Computed values

[PBE] bcc tungsten: C44 = 143.1 GPa, ν (Hill average) = 0.291, longitudinal sound velocity vl (polycrystalline) = 5.151 km s⁻¹, transverse wave speed cT in a polycrystalline solid = 2.795 km s⁻¹, θD from elastic constants = 367.5 K [observed: C44 151 GPa (bcc, single crystal, 298 K), Poisson's ratio 0.2799 (298 K, quasi-isotropic), longitudinal speed of sound 5208 m/s (bcc, polycrystal), transverse speed of sound 2840 m/s, or 2.84 km/s (bcc), Debye temperature 383 K (compiled low-temperature limit)]
[PBE] rocksalt magnesium sulfide [Fm-3m]: direction-averaged optical dielectric constant = 5.414, mean long-wavelength refractive index = 2.327, signed birefringence (nε − nω) = 0.000 [observed: electronic permittivity 5.11 (rock-salt), refractive index 2.268 (at 589 nm, 298 K)]
[PBEsol] rhombohedral ScYAl2O6 [R32]: electron effective mass m* = 3.03 m_0
[GLLB-SC] defect chalcopyrite cadmium gallium selenide, (110)-plane biaxial strain: +2%: electron effective mass m* = 0.17 m_0 [observed: unstrained CdGa2Se4 (I-4): electron mass 0.14 m_e (single crystal, 13 K, analysis of measured exciton spectra)]
[SevenNet-0 (machine-learned potential)] orthorhombic Ti2NbVS8 [Pmmm]: average volume per atom = 20 Å^3/atom
[LDA] monoclinic HfTiO4 (hafnium titanate) [P21], under uniaxial strain of +1% in the [100] direction (remark: doubtful): electron effective mass m* = 4.27 m_0
[PBE] monoclinic SnSiN2O [Cc] (remark: doubtful): harmonic mean of the directional hole effective masses = 2.131 m_0
[r2SCAN] orthorhombic TaNbW2C2N2 [Pmm2], +4.5% equibiaxial strain in (001), other strain components zero: average distance from each atom to its closest neighbor = 2.256 angstrom, smallest first-neighbour distance of tantalum = 2.227 angstrom, maximum distance from Ta to its first-shell neighbors = 2.304 angstrom
[PET-OMat-S (machine-learned potential)] tetragonal CuMnSb [I-4m2], under uniaxial strain of -4.5% in the [100] direction: average volume per atom = 19 Å^3/atom
[GW (G0W0 from PBE)] zinc-blende AlP [F-43m], -1% biaxial strain in the (001) plane: theoretical Eg (direct) = 4.249 eV [observed: unstrained AlP (F-43m): smallest direct gap 3.62 eV]
[B3LYP] tetragonal Ba2ZrTiO6 [P4mm], (001)-plane biaxial strain: +3%: theoretical Eg (direct) = 4.208 eV
[PBE] monoclinic Co3NiSb3As5 [Pm]: average volume per atom = 18 Å^3/atom
[PBEsol] monoclinic ScInN2 [C2/m], (001)-plane biaxial strain: +1% (remark: doubtful): harmonic mean of the directional hole effective masses = 0.641 m_0
[GLLB-SC] Al6Se5S, 2D form: theoretical E_gap = 3.5 eV
[PBE+U] monoclinic NaCrV2O7 [P2/c]: E_form = -2.3 eV/atom
[PBE] tetragonal HgCdTe2 [P-4m2]: K0 = 35 GPa